| formula | symmetry | theory | remark | V/N [Å³ per atom] | observed |
|---|---|---|---|---|---|
| WMoO6 | P21 | DFT-PBE | - | 14.4 | - |
| T′-CuLa2O4 | I4/mmm | MACE-MPA-0 (machine-learned potential) | - | 14.7 | CuLa2O4 (Cmce): volume 13.58 Å³/atom (diffraction) |
| tetragonal FeTe | P4/nmm | PBE+D3(BJ) | - | 20.4 | FeTe (P63/mmc): volume 17.67 Å³/atom (diffraction) |
| In3N6Sc2Y | C2/m | DFT-r2SCAN | - | 12.6 | - |
| HfZrAlN3 | C2 | DFT-PBEsol | - | 10.7 | - |
| KCuBi2O6 | R32 | SevenNet-l3i5 (machine-learned potential) | - | 14.4 | - |
| zinc-blende SiGe | F-43m | PET-OMat-S (machine-learned potential) | - | 22.0 | - |
| BInP2 | R3m | MACE-MPA-0 (machine-learned potential) | - | 18.3 | - |
| PdNiSi2 | Pmc21 | PET-OMat-S (machine-learned potential) | - | 13.5 | - |
| BaSrHfTiO6 | Pmmm | DFT-r2SCAN | - | 13.3 | - |
| Na3As-type Na3Sb | - | DFT-PBE | - | 29.7 | volume 29.48 Å³/atom (diffraction) |
| beta-NNb2 | P-31m | DFT-PBE | - | 13.5 | - |
| Ge2O8TiZr | Immm | DFT-PBEsol | - | 10.5 | - |
| ordered AlAs0.5P0.5 | P-4m2 | DFT-r2SCAN | - | 21.6 | - |
| ordered Sn0.5Ge0.5O2 | Pmn2_1 | rigid-ion Morse (force field) | - | 10.6 | - |
| ordered Hf0.25Zr0.75N | P-6m2 | PET-OMAD-S (machine-learned potential) | - | 11.6 | - |
| GePb3SSeTe2 | Pmm2 | SevenNet-l3i5 (machine-learned potential) | - | 30.3 | - |
| ordered Si0.375Ge0.625 | P-43m | DFT-PBEsol | - | 21.6 | - |
| Na | Pm-3n | DFT-PBE | doubtful | 37.4 | Na (Im-3m): volume 39.49 Å³/atom (293 K, diffraction) |
| ordered CdS0.25Se0.75 | Cm | Stillinger-Weber (force field) | - | 26.9 | - |
| BiNa2O12SbSr6 | R-3 | PBE+D4 | - | 15.1 | - |
| SiGeO4 | I41md | DFT-PBEsol | - | 8.6 | - |
| BiSSb3Se2Te3 | Cm | PBE+D4 | - | 29.4 | - |
| CoNiPdRuSi8 | R3m | PET-OMat-S (machine-learned potential) | - | 14.3 | - |
| O2SrZr | R3m | MACE-MPA-0 (machine-learned potential) | - | 18.1 | - |
| NaNbO3 | R3c | DFT (LDA) | - | 11.6 | volume 11.93 Å³/atom (84 K, diffraction) |
| AgNiSn2 | P-3m1 | DFT-PBE | - | 20.5 | - |
| KNa3 | Fm-3m | DFT-PBE | - | 43.3 | - |
| fct CoPt | - | PET-OMat-S (machine-learned potential) | - | 13.4 | volume 13.34 Å³/atom (diffraction) |
| SSe2Zn3 | P3m1 | PET-MAD-S 1.6+D3(BJ) (machine-learned potential) | - | 21.3 | - |
| FeB-type PtY | Pnma | DFT-PBEsol | - | 21.4 | - |
| S4SnZr | P2/m | PBE+D3(BJ) | - | 22.2 | - |